Ge1 O4 Si1 (P2/c), biaxial ε$_{∥}$ = +2%, (001) plane | HSE06@PBE | theoretical band gap E$_{g}$ 4.4 eV
Li2Sr6SbAsO12 (R-3), +1.6% biaxial strain in the (11-20) plane, other dimensions held | r²SCAN+SOC | theoretical band gap E$_{g}$ 3.6 eV
Cs2 Pb1 Se3 (C2/m), at 6 GPa | WC (remark: doubtful: the gap is so narrow that the bands may be crossed or inverted) | theoretical band gap E$_{g}$ 0.1 eV
N11 Na3 V6 (P4bm) | r²SCAN0 | theoretical band gap E$_{g}$ 2.4 eV
CsCl-type NiZr | GGA-PBEsol | theoretical band gap E$_{g}$ 0.0 eV; vs expt.: NiZr (CrB type, Cmcm): band gap = 0 eV (a metal, no gap)
Si2 Ti1 Zr1 (Pmn2$_{1}$), biaxial ε$_{∥}$ = -1.6%, (001) plane | GGA-PBEsol | theoretical band gap E$_{g}$ 0.0 eV
O4 Ti1 Zr1 (P-4m2) | GW (G0W0@PBE) | theoretical band gap E$_{g}$ 3.8 eV; vs expt.: O4 Ti1 Zr1 (alloy, Pbcn): band gap = 3.65 eV (diffuse reflectance at room temperature)
In4 S1 Se3 (P3m1), +2% biaxial strain in (0001), no Poisson relaxation | PBEsol+D3(BJ) (remark: doubtful: the gap is so narrow that the bands may be crossed or inverted) | theoretical band gap E$_{g}$ 0.1 eV
C5 Mo1 Si4 (P3m1), +3% axial strain in the [0001] direction | PW91 | theoretical band gap E$_{g}$ 0.0 eV
ilmenite-type LiAsO$_{3}$, biaxial ε$_{∥}$ = -1.6%, (0001) plane | GW (G0W0@PBE) | theoretical band gap E$_{g}$ 6.5 eV
Cd2 S1 Te3 Zn2 (Cm) | PBE0@PBE | theoretical band gap E$_{g}$ 2.0 eV
InGaO3 (R32), +1.5% biaxial strain in the (10-10) plane | HSE06@PBE | theoretical band gap E$_{g}$ 3.0 eV; vs expt.: unstrained InGaO3 (β-Ga2O3 type, C2/m): band gap = 3.3 eV (approximate)
Cd4 Se1 Te3 (P-43m), biaxial ε$_{∥}$ = +3%, (111) plane | WC | theoretical band gap E$_{g}$ 0.4 eV
Ga1 N8 Sc4 Y3 (Pmmm), +2% axial strain in the [100] direction | HSE06+D3(BJ)-ATM | theoretical band gap E$_{g}$ 1.1 eV
PbPt2S2Te (P-4m2), +1.6% biaxial strain in the (100) plane | GGA-PBE | theoretical band gap E$_{g}$ 0.0 eV
O6 Pb2 Sn1 Zr1 (Amm2) | PBE0@PBE | theoretical band gap E$_{g}$ 4.3 eV
Sr2WMoO6 (Fm-3m) | LAK | theoretical band gap E$_{g}$ 0.0 eV
S3 Se1 Ti1 W1 (P3m1), biaxial ε$_{∥}$ = +1.5%, (0001) plane | r²SCAN | theoretical band gap E$_{g}$ 0.0 eV
Al1 As3 Ga1 In1 (P3m1), shear strain of +5.4% between the [0001] and [11-20] directions | r²SCAN+D3(BJ) | theoretical band gap E$_{g}$ 0.6 eV
H2 Hg1 O4 Si1 (Pm) | HSE | theoretical band gap E$_{g}$ 2.4 eV
trigonal Te (P3$_{1}$21) | RPBE+D3 (remark: doubtful: the gap is so narrow that the bands may be crossed or inverted) | theoretical band gap E$_{g}$ 0.1 eV; vs expt.: band gap = 0.33 eV
K1 La1 O6 Zr2 (P4/mmm), at 10 GPa | PBE0@PBE | theoretical band gap E$_{g}$ 5.7 eV
Sc3TlC (Pm-3m) | HSE | theoretical band gap E$_{g}$ 0.0 eV
Ge1 S1, 2D slab, uniaxially strained by +0.75% along a shortest lattice vector | HSE06@PBE | theoretical band gap E$_{g}$ 2.4 eV